When Na₃Ga₃Te₂O₁₂ [P2] is calculated with hybrid DFT (HSE06), the computed Eg is 4.3 eV.
We ran hybrid DFT (HSE06) on Pb₁₂HgZr₁₁O₃₆ [P1] and found that its net magnetization is 0.0 μB/atom.
When Cs2Cu2ThS4 [Pnnm] is calculated with hybrid DFT (HSE06), the computed direct gap Eg^dir is 2.79 eV, the computed band gap with SOC is 2.74 eV, the mass per unit volume is 4.46 g/cc and the E_hull (compound itself excluded from the hull) is 53 meV per atom.
When a (0001)-oriented surface of Ba₂RhZn [P6₃/mmc] is calculated with r2SCAN+rVV10, the surface energy is 0.3 J/m^2.
We ran DFT (r2SCAN) on Na3Li12MgTiV15O48 [P1] (no spin) and found that its heat of formation is -2.6 eV atom⁻¹.
We ran DFT (r2SCAN) on Au₂In [I4/mmm] and found that its heat of formation is -0.2 eV atom⁻¹.
When Ba4Zn2O [P4/nmm] is calculated with DFT (r2SCAN), the K0 is 23 GPa.
We ran hybrid DFT (HSE06) on LaGeO₂N [C2/c] and found that its computed Eg is 4.6 eV.
When GeNb2O7 [C2] is calculated with DFT (r2SCAN), the atomic volume is 13 A^3/atom.
When La₄GeSe₃ [I4/mmm] is calculated with DFT (r2SCAN), the heat of formation is -2.0 eV atom⁻¹.
When calcium diselenite (CaSe₂O₅) [C2/c] is calculated with DFT (r2SCAN), the computed direct gap Eg^dir is 4.05 eV and the computed band gap with SOC is 3.94 eV.
When MnFe₅Si₄ [R-3m] (element: Fe) is calculated with r2SCAN, calibrated, the δIS(⁵⁷Fe) is 0.17 mm/s.
When Mo₃Ge₂Si₄ [I4/mmm] is calculated with DFT (r2SCAN), the heat of formation is -0.3 eV atom⁻¹.
When cesium germanium tribromide (CsGeBr₃) [P2₁2₁2₁] is calculated with HSE06+D3, the computed direct gap Eg^dir is 3.89 eV, the computed band gap with SOC is 3.65 eV, the mass per unit volume is 4.32 g/cc and the E_hull (compound itself excluded from the hull) is 20 meV per atom.
We ran DFT (r2SCAN) on KMoO₃ [Cmcm] and found that its atomic volume is 14 A^3/atom.
We ran DFT (r2SCAN) on Ir₃₂ZnAl₃₁ [R3m] and found that its shear modulus G is 125 GPa and its elastic modulus is 321 GPa.
When a (210)-oriented surface of B2 ruthenium aluminide [Pm-3m] is calculated with DFT (r2SCAN), the surface energy is 2.7 J/m^2.
We ran r2SCAN+D4 on a (0001)-oriented surface of Bi₂₀Se₃ [R-3m] and found that its surface energy is 0.2 J/m^2.
We ran r2SCAN+D4 on CdI2-type hafnium ditelluride and found that its exfoliation energy is 15.0 meV/Å².
When MgB2N2 [R-3m] is calculated with DFT (r2SCAN), the K0 is 259 GPa.
When Al₂Si₂Se₇ [C2] is calculated with DFT (r2SCAN), the shear modulus G is 18 GPa and the elastic modulus is 44 GPa.
When TlDySe2 [R-3m] is calculated with HSE06+D3, the atomic volume is 27 A^3/atom.
When the (012) surface of orthorhombic Mn2B [Fddd] is calculated with DFT (r2SCAN), the workfunction is 4.4 eV.
We ran r2SCAN+rVV10 on Mg₁₀(CN₂)₉Br₂ [P-3m1] and found that its heat of formation is -0.8 eV atom⁻¹.
When Ga₂GeTe [I-42d] is calculated with r2SCAN+rVV10, the atomic volume is 26 A^3/atom.
We ran DFT (r2SCAN) on ilmenite NiTiO3 [R-3] and found that its highest magnetic moment on any atom is 1.62 μ_B, its net magnetization is 0.00 T and its energy gain of the FM state over the most stable alternative spin configuration is -5 meV per magnetic atom. In experiments on it, the ordered moment is 2.3 μB (for Ni, neutron diffraction) and the saturation moment per atom is 0.446 μB (in a saturating field, 1.5 K, pulsed-field magnetisation).
When Ca₉Y₂O₁₂ [C2/m] is calculated with r2SCANh, the computed Eg is 5.0 eV.
We ran DFT (r2SCAN) on a native O interstitial in Ba₁₀V₆O₂₅ [P-6] and found that its E_bind (single O interstitial) is 0.80 eV, its effective volume of one added oxygen atom is -15.7 Å3 and its change in total magnetization of the cell upon insertion of one O atom is 0.00 μ_B.
We ran r2SCANh on Mg11RuW12O48 [P2] and found that its computed Eg is 2.0 eV.
When Mn₅Si₂ [Ibam] is calculated with DFT (r2SCAN), the mass per unit volume is 6.08 g/cc, the E_hull (compound itself excluded from the hull) is 35 meV per atom, the cohesion energy is 3.91 eV atom⁻¹ and the Fermi-level density of states is 0.52 per eV per atom. As measured, Mn5Si2 (low-temperature, Mn5Si2 type, P41212) has a density of 6.353 g/cm³.
We ran HSEsol on Cu₂BeSiTe₄ [I-4] and found that its computed Eg is 1.4 eV.
When CdNiHf₂O₇ [Cmcm] is calculated with DFT (r2SCAN), the atomic volume is 11 A^3/atom.